DFT results

At the DFT (r2SCAN) level, ordered ZnZr0.5Ti0.5O3 (C2/m) ((001) biaxial strain, ε = +2%) (remark: doubtful) shows a directional harmonic mean hole mass ⟨1/m_h*⟩⁻¹ of 0.846 m_0. According to DFT (PBEsol), Ge2SeTe (P4/mmm) has a bulk modulus B_0 of 51 GPa. In the lab, Ge2SeTe (alloy, R3m) shows a bulk modulus of 43 GPa (synchrotron powder XRD in a diamond anvil cell). At the PBE+D3(BJ)+U level, 2H-copper aluminum oxide (P63/mmc) (remark: without LO-TO splitting) shows a maximum zone-center phonon frequency (no LO-TO splitting) of 835 cm⁻¹. Experimentally, CuAlO2 (rhombohedral delafossite, R-3m) has a highest zone-centre phonon of 767.2 cm⁻¹ (Raman spectroscopy). According to DFT (PBEsol), Ba1 Cl1 I1 (F-43m) (in the SrClI lattice) has an elastic stiffness constant C11 of 64.34 GPa, an elastic stiffness constant C12 of 34.52 GPa and an elastic stiffness constant C44 of -0.58 GPa. According to DFT (PBE), germanium selenide (P63mc) has a calculated smallest valence-to-conduction band gap at the same k-point of 1.175 eV. Experimentally, GeSe (Pnma) has a smallest direct gap of 1.15 eV (single crystal, room-temperature absorption). At the DFT (PBE) level, B20 nickel monosilicide (+3% strain along the [110] axis, no transverse cell relaxation) shows a density of states within about 0.2 eV of the Fermi energy of 0.363 states/eV per atom, a strain energy of 7.655 meV atom⁻¹ and a σ (uniaxial, tension positive) of 6.698 GPa. At the RPBE level, marcasite-type ruthenium diantimonide shows a G_VRH of 75.09 GPa, a Young's modulus (Voigt–Reuss–Hill average) of 183.4 GPa, a Voigt-Reuss-Hill Poisson ratio ν_VRH of 0.221, a longitudinal sound velocity v_l (polycrystalline) of 4.939 km s⁻¹, a polycrystalline transverse sound velocity of 2.956 km s⁻¹ and a Debye temperature derived from elastic moduli of 346.5 K. When RuSb2 (Pnnm) is measured, the Debye temperature is 359 K (single crystal, calorimetric, specific heat). At the DFT (PBE) level, Ge2 Hf1 O8 Si1 (Pmmm) shows an atomic volume of 10.2 Å³ per atom. According to RPBE, calcium manganite (I4/mcm) (remark: doubtful: it includes the strain energy of another functional's geometry) has an E_f of -2.23 eV atom⁻¹. In the lab, CaMnO3 (Pnma) shows a formation enthalpy of -1238 kJ/mol (powder). At the PET-OMAD-S (machine-learned potential) level, Br1 Cs2 Ge1 I5 (I4mm) shows a softest optical mode frequency at q = 0 (negative if unstable) of 19.79 cm⁻¹. According to rev-vdW-DF2, α-tin selenide (Pnma) (+2.4% biaxial strain parallel to (100), zero out-of-plane strain) has a directional harmonic mean hole mass ⟨1/m_h*⟩⁻¹ of 0.323 m_0, a strain energy of 7.795 meV atom⁻¹ and a ⟨σ_∥⟩ (tension positive) of 1.814 GPa. Measurements on unstrained SnSe (orthorhombic, distorted NaCl, Pnma) find a hole mass of 0.15 m_e. According to DFT (LDA), Ge1 Pb1 V6 (P-6m2) has a calculated band gap E_g of 0.00 eV. At the SevenNet-l3i5 (machine-learned potential) level, Ta2O5 (Pbam) (-3% biaxial strain in the (001) plane, other dimensions held) shows a strain energy of 4.987 meV atom⁻¹ and a ⟨σ_∥⟩ (tension positive) of -2.250 GPa. According to DFT (PBEsol), C1 Ge3 Hf1 Si3 (Pmm2) ((100) biaxial strain, ε = -2%) has a maximum distance from Hf to its first-shell neighbors of 2.168 Å and an ε_zz (z normal to the (100) plane) of 1.563 %. At the DFT (r2SCAN) level, C2 Cr1 Ta1 (P4/mmm) shows a density of states within about 0.2 eV of the Fermi energy of 0.212 states/eV per atom, a ⟨v_F⟩ of 5.998 10⁵ m/s, a spin polarisation in the vicinity of the Fermi level of 20.60 % and a maximum spin magnetic moment on a single atom of 2.292 Bohr magnetons. At the PBE+D3(BJ) level, Au1 Br1 P1 Sb1 (P3m1) (2 GPa) shows a density of states within about 0.2 eV of the Fermi energy of 0.376 states/eV per atom. At the DFT (PBE) level, O10 P4 Sb1 Ta1 (Pc) shows a softest optical mode frequency at q = 0 (negative if unstable) of 37.07 cm⁻¹. According to DFT (PBE), cubic zirconia (Fm-3m) has a softest optical mode frequency at q = 0 (negative if unstable) of 219.2 cm⁻¹. According to DFT (r2SCAN), In3 P2 Sb1 (I-4m2) ((110) biaxial strain, ε = -1.5%) (remark: without LO-TO splitting) has a maximum zone-center phonon frequency (no LO-TO splitting) of 306 cm⁻¹. Experimentally, In3 P2 Sb1 (alloy, F-43m) has a highest zone-centre phonon of 295 cm⁻¹ (film, room-temperature Raman scattering). According to DFT (PBEsol), Cl1 F6 K2 Pb1 (Fm-3m) (2 GPa) has a density of states within about 0.2 eV of the Fermi energy of 0.716 states/eV per atom. According to DFT (PBEsol), GaAl2Sb3 (Imm2) has a ρ_calc of 4.652 g/cc, an avg. NN distance r_NN of 2.656 Å, an a-axis length of 4.355 Å, a b-axis lattice constant of 13.05 Å, a cell parameter along the c axis of 6.143 Å and an average Sb-site bond length (4 nearest neighbors) of 2.664 Å. According to PET-OMat-S (machine-learned potential), Co1 Cu5 Ni4 (P-6m2) has a softest optical mode frequency at q = 0 (negative if unstable) of 37.53 cm⁻¹. At the WC level, vacancy-ordered double perovskite cesium tin(IV) iodide (uniaxial strain ∥ [111]: -2%) shows an atomic volume of 40.4 Å³ per atom. When unstrained Cs2SnI6 (Fm-3m) is measured, the volume is 43.67 Å³/atom (293 K, diffraction). At the DFT (PBEsol) level, Ga5 N6 Y1 (Cm) shows a calculated smallest valence-to-conduction band gap at the same k-point of 1.783 eV.